First-principles data

Mn₂NiAl₃ in P4/mmm, tetragonal by r²SCAN (remark: doubtful; without LO-TO splitting) -> highest zone-center phonon frequency 332 cm⁻¹
InCu in P6₃/mmc, hexagonal, at 10 GPa by PBEsol (remark: without LO-TO splitting) -> highest zone-center phonon frequency 298 cm⁻¹
W₂Nb in Cmcm, orthorhombic by r²SCAN (remark: without LO-TO splitting) -> highest zone-center phonon frequency 260 cm⁻¹
CrO₂ in Fm3̄m, cubic, in the WO₂ lattice by GAM (remark: without LO-TO splitting) -> highest zone-center phonon frequency 437 cm⁻¹ [lab value: unstrained CrO2 (P42/mnm): highest zone-centre phonon = 682 cm⁻¹ (polarized Raman spectroscopy)]
chalcopyrite CuAlSe2 in I-42d, +0.75% uniaxial strain along [110] by LC-ωPBE (remark: without LO-TO splitting) -> highest zone-center phonon frequency 391 cm⁻¹
AgSnBi in F4̄3m, cubic by LDA (remark: without LO-TO splitting) -> highest zone-center phonon frequency 111 cm⁻¹
ordered In₀.₂₅Ga₀.₇₅Te₀.₇₅Se₀.₂₅ in P3m1, trigonal, (0001) biaxial strain, ε = -1.5% by r²SCAN+D3(BJ) (remark: without LO-TO splitting) -> highest zone-center phonon frequency 294 cm⁻¹
V2TaSn in Cmcm by r²SCAN (remark: without LO-TO splitting) -> highest zone-center phonon frequency 285 cm⁻¹
Zr₂Ti₃VO₂ in Imm2, orthorhombic by PET-MAD-S 1.6 (machine-learned potential) (remark: without LO-TO splitting) -> highest zone-center phonon frequency 523 cm⁻¹
Mg₂Cd₄TeSSe₄ in C2/m, monoclinic by SevenNet-l3i5 (machine-learned potential) (remark: without LO-TO splitting) -> highest zone-center phonon frequency 232 cm⁻¹
ordered Mg₀.₅Cd₀.₅PtIn in P4̄m2, tetragonal, (001)-plane biaxial strain: +2%, cell clamped out of plane by PET-OMAD-S (machine-learned potential) (remark: without LO-TO splitting) -> highest zone-center phonon frequency 224 cm⁻¹
Al₆P₂AsSb₃ in P3m1, trigonal, in the Ga₆P₂AsSb₃ lattice by SevenNet-l3i5 (machine-learned potential) (remark: without LO-TO splitting) -> highest zone-center phonon frequency 416 cm⁻¹
CdPd₂Cu in Fm3̄m, cubic by AM05 (remark: without LO-TO splitting) -> highest zone-center phonon frequency 203 cm⁻¹
LaNiPdAs₂ in I4̄m2, tetragonal by PBEsol (remark: without LO-TO splitting) -> highest zone-center phonon frequency 237 cm⁻¹
MgLaPd₂ in R3̄m, rhombohedral by PBEsol (remark: without LO-TO splitting) -> highest zone-center phonon frequency 288 cm⁻¹
SnWMoS₆ in Cm, monoclinic, +2% [010] uniaxial strain, lateral dimensions fixed by rVV10 (remark: without LO-TO splitting) -> highest zone-center phonon frequency 390 cm⁻¹
YInSTe in R3m, rhombohedral by LDA (remark: without LO-TO splitting) -> highest zone-center phonon frequency 239 cm⁻¹
thortveitite (Sc2Si2O7) in C2/m, +1.2% biaxial strain in the (001) plane by r²SCAN (remark: without LO-TO splitting) -> highest zone-center phonon frequency 1143 cm⁻¹
YGaO2S in P4mm by PBEsol (remark: without LO-TO splitting) -> highest zone-center phonon frequency 555 cm⁻¹
YCo3B2 in P6/mmm, at 5 GPa by HSEsol (remark: without LO-TO splitting) -> highest zone-center phonon frequency 638 cm⁻¹
ScZrAg₄Ga₂ in P6̄m2, hexagonal by PBEsol (remark: without LO-TO splitting) -> highest zone-center phonon frequency 212 cm⁻¹
Cu₃SbS₄ in P4̄3m, cubic by r²SCAN (remark: without LO-TO splitting) -> highest zone-center phonon frequency 304 cm⁻¹ [lab value: Cu3SbS4 (I-42m): highest zone-centre phonon = 340 cm⁻¹ (nanostructure, micro-Raman)]
ScZrP in P4/nmm, tetragonal by MACE-MPA-0 (machine-learned potential) (remark: without LO-TO splitting) -> highest zone-center phonon frequency 302 cm⁻¹
NaSrAt₃ in P6₃/mmc, hexagonal, at 3 GPa by r²SCAN (remark: without LO-TO splitting) -> highest zone-center phonon frequency 193 cm⁻¹